Simulation summary

According to LDA, CoPtPd2Si4 [Pm, no. 6] ([010] axis strained uniaxially by -1%) has a density of states within about 0.2 eV of the Fermi level of 0.277 states/eV per atom.
According to PBEsol, Sb2O [Cmce] (at 6 GPa) has a density of 7.106 g/cm³, a mean distance to the nearest neighbour of 2.302 Å and a mean distance from the O site to its 5 nearest neighbours of 2.281 Å.
According to BLYP, TlCuSnN2 [P-4m2, no. 115] has a density of states within about 0.2 eV of the Fermi level of 0.493 states/eV per atom.
At the r2SCAN level, ZrO2 [Pca21] (+2.4% uniaxial strain along [100]) shows a longest distance from Zr to its first shell of neighbours of 2.331 Å and a mean transverse strain of -0.500 %.
At the PBEsol level, Cd2LaTaN4 [I-4m2, no. 119] shows a formation energy of -0.5 eV/atom.
At the PBEsol level, SnWO5 [Amm2, no. 38] (-2% equibiaxial strain in (010)) shows an energy relative to the unstrained cell of 15.12 meV/atom and a mean in-plane stress, positive in tension of -8.896 GPa.
At the r2SCAN level, purple plague (AuAl2) [Fm-3m] shows a volume of 18 Å³/atom. In the lab, AuAl2 (Fm-3m) shows a volume of 18.00 Å³/atom (diffraction).
According to SevenNet-l3i5 (machine-learned potential), Ga2AlN3 [I-4m2, no. 119] has an elastic constant C44 of 143.6 GPa, a Poisson's ratio (Hill average) of 0.270, a Vickers hardness (empirical estimate) of 14.60 GPa, a longitudinal speed of sound in a polycrystal of 7.769 km/s, a transverse speed of sound in a polycrystal of 4.364 km/s and an elastic Debye temperature of 643.1 K.
At the PET-OMat-S (machine-learned potential) level, LiCrSSe [Cm, no. 8] shows an elastic Debye temperature of 351.4 K.
At the PBE level, ordered Zr0.5Ti0.5O2 [Pc, no. 7] (remark: doubtful) shows a hole mass (harmonic mean over directions) of 3.007 m_e.
According to r2SCAN, Zr2AsN2 [I4/mmm] (at 2 GPa) has a density of states within about 0.2 eV of the Fermi level of 0.231 states/eV per atom.
According to WC, La2RuAlO6 [P4/mmm, no. 123] (remark: doubtful) has a net magnetic moment of 0.0 μB/atom.